Hf$_{6}$CN$_{3}$ (Pm), +0.75% equibiaxial strain in (100) by LAK → DOS within ~0.2 eV of E$_{F}$ 0.314 states/eV per atom
SrMg2Sb2 (P-3m1) by DFT (r2SCAN) → theoretical electronic band gap 1.3 eV
TaSbO$_{5}$ (P2/m), +0.8% equibiaxial strain in (001) by AM05 → V/N 14 Å³/atom
chalcopyrite zinc silicon arsenide, -2% equibiaxial strain in (100) by DFT-PBE → theoretical smallest direct gap 0.987 eV; vs expt.: unstrained ZnSiAs2 (I-42d): smallest direct gap = 2.13 eV (300 K, A transition, electroreflectance)
TaSi$_{7}$C$_{8}$ (R3m), uniaxial [0001] strain of +2.4%, laterally clamped by GFN1-xTB (tight binding) (remark: doubtful: the average over energy may be far from the value at the Fermi level itself, and can even change the other way) → DOS within ~0.4 eV of E$_{F}$ 0.158 states/eV per atom
SnGeSi14 (P-42m) by DFT-PBEsol (remark: doubtful: the gap is so narrow that the bands may be inverted) → effective mass of electrons 0.26 m_e
InAg$_{4}$Mg$_{3}$ (R$\bar{3}$m), +1% equibiaxial strain in (0001) by DFT-PBEsol → V/N 18 Å³/atom
ZnPbS$_{2}$ (Cm), -1.5% equibiaxial strain in (010) by DFT (LDA) → direction-averaged hole mass m$_{h}$ (harmonic mean) 0.379 m_e
NbTiO4 (Cmmm) by DFT-PBE → DOS within ~0.2 eV of E$_{F}$ 0.596 states/eV per atom
Al$_{2}$GaIn$_{5}$N$_{6}$Sb$_{2}$ (Pm) by PET-MAD-S 1.6 (machine-learned potential) → V/N 17 Å³/atom
PdCoRuSi$_{6}$ (I4mm) by MACE-MPA-0 (machine-learned potential) → elastic tensor component C$_{44}$ 56.00 GPa
SiCO$_{4}$ (P6$_{3}$mc) by SevenNet-0 (machine-learned potential) → ΔE$_{f}$ -1.7 eV per atom
Ti$_{2}$CN (R$\bar{3}$m) by WC → theoretical electronic band gap 0.0 eV
ordered Hf$_{0.25}$Zr$_{0.75}$O$_{2}$ (Pm) by DFT-PBEsol → theoretical electronic band gap 4.3 eV
In$_{6}$SSe$_{2}$Te$_{6}$, 2D sheet, lattice parameters set to Sb$_{6}$SSe$_{2}$Te$_{6}$ values by PBE+D3(BJ) → DOS within ~0.2 eV of E$_{F}$ 0.344 states/eV per atom
ordered MoS$_{1.5}$Se$_{0.5}$, 2D sheet, uniaxially strained by +1.5% along a shortest lattice vector by DFT-PBEsol → strain energy 2.303 meV/atom, uniaxial membrane stress (negative in compression) 1.800 N/m
HfCaAs$_{2}$ (R$\bar{3}$m), -0.5% equibiaxial strain in (0001) by MACE-MPA-0 (machine-learned potential) → strain energy 0.481 meV/atom, ⟨σ$_{∥}$⟩ (tension positive) -0.680 GPa
marcasite-type OsAs$_{2}$ by WC → modulus of rigidity (Hill average) 127.0 GPa, E$_{VRH}$ 309.3 GPa
Ag12Sn3Sb (Pmm2), -1.5% uniaxial strain along [100] by DFT-PBEsol (remark: doubtful) → DOS within ~0.4 eV of E$_{F}$ 0.246 states/eV per atom
diamond cubic silicon by PBEsol0 → theoretical electronic band gap 1.9 eV; vs expt.: band gap = 1.17 eV (diamond cubic, 0 K, literature experimental gap versus temperature)
SnHfCd$_{2}$O$_{6}$ (R3) by DFT-PBE → Debye temperature from elastic constants 429.0 K
Cd4SSeTe2 (R3m) by PET-OMAD-S (machine-learned potential) → elastic tensor component C$_{44}$ 12.72 GPa, Hill-averaged Poisson ratio 0.352, longitudinal wave speed c$_{L}$ in a polycrystal 3.421 km s⁻¹, transverse wave speed c$_{T}$ in a polycrystalline solid 1.634 km s⁻¹, Debye temperature from elastic constants 175.8 K
In$_{3}$P$_{2}$As (P3m1) by PBE0@PBE → theoretical smallest direct gap 1.544 eV
hexagonal close-packed iridium, -1% equibiaxial strain in (0001) by MEAM (force field) → V/N 14 Å³/atom; vs expt.: unstrained Ir (Fm-3m): volume = 14.15 Å³/atom (diffraction)